First-principles data

Compound	Symmetry	experiment	Method	Volume [Å³ per atom]
beta-beryllium nitride	-	Be3N2 (Ia-3): volume = 6.75 Å³/atom (diffraction)	r²SCAN	7
monoclinic NaHClBr	Cm	-	AM05	27
hexagonal Cu₃Sn intermetallic	P6₃/mmc	Cu3Sn (Cmcm): volume = 14.28 Å³/atom (293 K, diffraction)	HSE06	14
cubic lithia (Li₂O)	Fm3̄m	volume = 8.26 Å³/atom (diffraction)	PBEsol+D3(BJ)	8